When HfScIn [P4/nmm] is calculated with r2SCAN meta-GGA, the lowest zone-center optical phonon frequency (negative if imaginary) is 75.15 cm^-1.

We ran r2SCAN meta-GGA on KRb2Ag3Sb2 [R-3m] and found that its average high-frequency dielectric constant is 7.049 and its polarization-averaged long-wavelength refractive index is 2.655.

We ran HSE06 hybrid DFT on CaAgGaAl2 [I4mm, tetragonal] and found that its D(E) averaged from about 0.2 eV below to about 0.2 eV above EF is 0.283 states/eV per atom.

We ran DFT (PBEsol) on Y2NiZnSi2 [Pmm2] (remark: without LO-TO splitting) and found that its maximum zone-center phonon frequency (no LO-TO splitting) is 376 cm^-1.

We ran HISS on MnGaSn [I4mm, tetragonal] and found that its volume is 20.4 Å3/atom.

When MoV4 [I4/m, tetragonal] is calculated with PBEsol+DMFT, the largest screened d-shell local moment in the paramagnetic phase is 0.269 Bohr magnetons, the largest equal-time local magnetic moment of any d shell is 1.899 Bohr magnetons and the mass enhancement m*/m is 1.292.

We ran HSE06 hybrid DFT on NiRu2Al3 [P-3m1, trigonal] and found that its calculated electronic band gap is 0.00 eV.

We ran r2SCAN meta-GGA on GaZn5 [P-3m1, trigonal] and found that its volume is 14.9 Å3/atom.

When Ta2W3Mo2 [R-3m, rhombohedral] is calculated with EAM (force field), the lowest zone-center optical phonon frequency (negative if imaginary) is 120.6 cm^-1.

We ran MACE-MPA-0+D3(BJ) (machine-learned potential) on SrH2PbO2Br2 [Cm, monoclinic] and found that its volume is 19.3 Å3/atom.

We ran DFT-LDA on HfMoB2 [Amm2, orthorhombic] (cell parameters taken from TaMoB2) and found that its D(E) averaged from about 0.2 eV below to about 0.2 eV above EF is 0.157 states/eV per atom and its avg. Fermi velocity vF is 4.436 10⁵ m/s.

When AgInSTe [I212121] is calculated with HSE06 hybrid DFT, the calculated electronic band gap is 1.16 eV.

We ran HSE06 hybrid DFT on RuGa2 [Fddd] and found that its calculated smallest direct gap is 1.535 eV.

As measured, BN (hexagonal (layered), P63/mmc) has a smallest direct gap of 6.42 eV (film, 300 K, photocurrent excitation spectroscopy). When c-boron nitride ((111) plane strained biaxially by -1%) is calculated with HSE06 hybrid DFT, the calculated smallest direct gap is 10.46 eV.

We ran WC on Ru3Ga [Fm-3m, cubic] (cell parameters taken from Fe3Ga) and found that its D(E) averaged from about 0.2 eV below to about 0.2 eV above EF is 1.162 states/eV per atom and its avg. Fermi velocity vF is 2.172 10⁵ m/s.

We ran MACE-MPA-0 (machine-learned potential) on HfZr2TiN4 [Cmmm] and found that its volume is 11.5 Å3/atom.